Na2Sn(C2O4)2 (C2/c): calculated and measured properties

Volume: calculated: r²SCAN 12.55 Å³/atom | experiment: 12.73 Å³/atom (diffraction)